DFT results

| crystal | space group | system | observed | theory | bulk modulus [GPa] |
|---|---|---|---|---|---|
| Nb2Pt | P4/nmm, #129 | - | - | SevenNet-l3i5 (machine-learned potential) | 182 |
| Ga2Pt2Sn | P-3m1, #164 | - | - | HSE06 | 128 |
| ordered Mg0.5Hg0.5Se0.75Te0.25 | R3m, #160 | - | - | PET-OMat-S (machine-learned potential) | 40 |
| selenium dioxide | P1, #1 | - | - | rev-vdW-DF2 | 21 |
| HfIr3 | Pm-3m, #221 | 2 GPa | HfIr3 (Pm-3m): bulk modulus 279 GPa (powder, high-pressure X-ray diffraction) | PET-OMAD-S (machine-learned potential) | 282 |
| Au4Nb | I4/m, #87 | - | - | PET-OMat-S (machine-learned potential) | 148 |
| AgZn5 | P4/mmm | - | - | PBEsol | 95 |
| Au5CdP | P4/mmm, #123 | - | - | PET-OMat-S (machine-learned potential) | 106 |